[SCAN] L12 PdAu₃: formation energy per atom = -0.1 eV/atom; vs lab value: PdAu3 (alloy, Fm-3m): formation enthalpy -32 kJ/mol (298 K, direct reaction calorimetry)
[r2SCAN meta-GGA] Ta₂WCN₂ in Cm, #8: density of states within about 0.2 eV of the Fermi energy = 0.055 states/eV per atom, directionally averaged resistivity–mean free path product = 93.89 10⁻¹⁶ Ω m²
[EAM (force field)] MgPd5 in Cmmm, +2.4% biaxial strain in the (001) plane, other dimensions held (remark: without LO-TO splitting): maximum zone-center phonon frequency (no LO-TO splitting) = 312 cm^-1
[DFT-LDA] InAl2As3 in I-4m2: volume per atom = 24 Å^3/atom
[DD-r2SCANH] lead(II) oxide in Pmn2₁, #31: calculated band gap Eg = 2.8 eV; vs lab value: PbO (phase not stated): band gap 2.8 eV
[DFT (PBEsol)] SiS2 in Cc: density = 2.225 g/cm³, mean distance to the closest neighbouring atom = 2.136 Å, unit cell dimension a = 5.819 Å, length of lattice vector b = 9.797 Å, lattice constant c = 9.661 Å, β (conventional cell) = 91.40 deg; vs lab value: SiS2 (Ibam): density 2.02 g/cm³ (298 K)
[DFT (PBEsol)] K₄NiP₂S₈ in P1̄, #2: formation energy per atom = -0.9 eV/atom
[SevenNet-l3i5 (machine-learned potential)] TiCu3Al4 in P4/mmm (remark: doubtful: it relaxed to a cell whose proportions differ from the given one's by over 8%): lowest optical phonon frequency at Γ (imaginary shown as negative) = 35.48 cm^-1
[DFT (PBEsol)] Ti₄Ru₃Ag in Pmmm, #47: bulk modulus K = 202 GPa
[PET-OMat-S (machine-learned potential)] CsRbCd₂P₂ in P3̄m1, #164: elastic modulus C44 = 11.35 GPa, Hill-averaged Poisson ratio = 0.237, isotropic aggregate VP = 3.374 km s⁻¹, transverse elastic wave velocity in the polycrystal = 1.980 km s⁻¹, θD from elastic constants = 204.9 K
[r2SCAN meta-GGA] PbGe₂SSeTe in I4mm, #107: electron band mass = 0.20 m₀
[PET-OMAD-S (machine-learned potential)] Ca2PI in R-3m: volume per atom = 29 Å^3/atom; vs lab value: volume 29.75 Å³/atom (diffraction)